Calculated properties

According to DFT (r2SCAN), yttrium zirconate (Y2Zr2O7) in C2/m (remark: without LO-TO splitting) has a maximum zone-center phonon frequency (no LO-TO splitting) of 833 cm-1.

According to DFT (r2SCAN), Cd4HgZnTe6 in P3m1 has a formation energy from the elements of -0.49 eV atom⁻¹.

According to MACE-MPA-0 (machine-learned potential), Ca4AlGa3O10 in Fmm2 has an atomic volume of 12.6 Å³ per atom.

According to MS2, B2AsBi in P-4m2 has a computed min. direct gap of 0.969 eV.

At the SevenNet-l3i5 (machine-learned potential) level, the magnesium lanthanum copper germanide MgLaCu2Ge2 in P-3m1 shows an elastic tensor component C44 of 30.41 GPa, a Voigt-Reuss-Hill Poisson ratio ν_VRH of 0.337, a longitudinal sound speed in the polycrystalline material of 4.281 km/s, a transverse elastic wave velocity in the polycrystal of 2.123 km/s and a θD^el of 268.1 K.

According to r2SCAN-L, ordered ScTe0.5Se0.5 in P63/mmc has a formation energy from the elements of -1.52 eV atom⁻¹.

According to BLYP, Ti2Au2C in R-3m (remark: doubtful: it includes the strain energy of another functional's geometry) has a formation energy from the elements of -0.63 eV atom⁻¹.

According to DFT-LDA, ordered PtCd0.5Zn0.5 in Pmmm has a formation energy from the elements of -0.42 eV atom⁻¹.

At the r2SCAN+rVV10 level, gamma-TiAl in P4/mmm (remark: doubtful: it includes the strain energy of another functional's geometry) shows a formation energy from the elements of -0.45 eV atom⁻¹. In the lab, it shows a formation enthalpy of -72.7 kJ/mol, or -0.377 eV per atom.

At the DFT (PBEsol) level, the rubidium osmium fluoride RbOsF6 in R-3m shows a bulk elastic modulus of 14 GPa.

At the DFT (r2SCAN) level, ordered KAuSe0.5S0.5 in Pmc21 shows a ρ of 5.023 g/cm^3, a mean nearest-neighbour (NN) spacing of 2.637 angstrom, an a-axis length of 6.202 angstrom, a lattice constant c of 10.50 angstrom and a mean separation ⟨d⟩ between selenium and its 2 closest neighbors of 2.443 angstrom.

According to PET-MAD-S 1.6 (machine-learned potential), In2GaAlSb4 in Pmm2 has a polycrystalline shear modulus in the Voigt-Reuss-Hill approximation of 24.34 GPa, a polycrystalline Young's modulus (Hill) of 62.03 GPa, a Voigt-Reuss-Hill Poisson ratio ν_VRH of 0.274, a HV (empirical estimate) of 3.675 GPa, a longitudinal sound speed in the polycrystalline material of 3.852 km/s and a transverse elastic wave velocity in the polycrystal of 2.149 km/s.

According to r2SCAN+D3(BJ)-ATM, Sc3Cu2Zn in P4/mmm (-0.5% uniaxial strain along [110]) has an atomic volume of 17.2 Å³ per atom.

According to DFT (r2SCAN), CdMoN2 in P63mc has a bulk elastic modulus of 204 GPa.

According to hybrid DFT (HSE06), CaFe2Al3 intermetallic in P4/mmm (remark: without LO-TO splitting) has a maximum zone-center phonon frequency (no LO-TO splitting) of 346 cm-1.

According to DFT (r2SCAN), the strontium tin telluride Sr4SnTe5 in I4/mmm (under uniaxial strain of +0.75% in the [001] direction) has an a-axis length of 4.693 angstrom, a lattice constant c of 33.57 angstrom, a ρ of 4.973 g/cm^3, a mean nearest-neighbour (NN) spacing of 3.306 angstrom, a shortest Sn–neighbor distance in the first coordination shell of 3.282 angstrom and a distance from tin to the furthest atom in its first coordination sphere of 3.319 angstrom.

At the hybrid DFT (HSE06) level, LiBSiO4 in I-4 shows a computed min. direct gap of 9.073 eV.

According to DFT (r2SCAN), LuNbGe4 in Amm2 (on the lattice of LuHfGe4) has a mean nearest-neighbour (NN) spacing of 2.689 angstrom and a mean distance between the niobium site and the 10 closest atoms of 2.862 angstrom.

At the RS-DDH level, the potassium silver cadmium sulfide KAgCdS2 in P2/c shows a computed band gap of 3.47 eV. Experiment gives KAgCdS2 (alloy, P-3m1) a band gap of 1.92 eV (diffuse reflectance).

At the hybrid DFT (HSE06) level, CaScCu2Ge2 in P-3m1 shows a bulk elastic modulus of 74 GPa.

At the revM06 level, CsK2Br3 in Immm (at 6 GPa) shows a computed min. direct gap of 7.276 eV.

According to HSE12s, STe2 in Fmmm has a computed band gap of 0.00 eV.

At the hybrid DFT (HSE06) level, the indium telluride In2Te in C2/m (-4.5% (001) biaxial strain, out-of-plane dimension fixed) (remark: doubtful) shows a strain energy Es of 37.82 meV per atom and an average in-plane stress (tensile positive) of -4.083 GPa.

At the DFT (r2SCAN) level, Ca3BaSbTe2Cl in Immm shows an atomic volume of 34.6 Å³ per atom.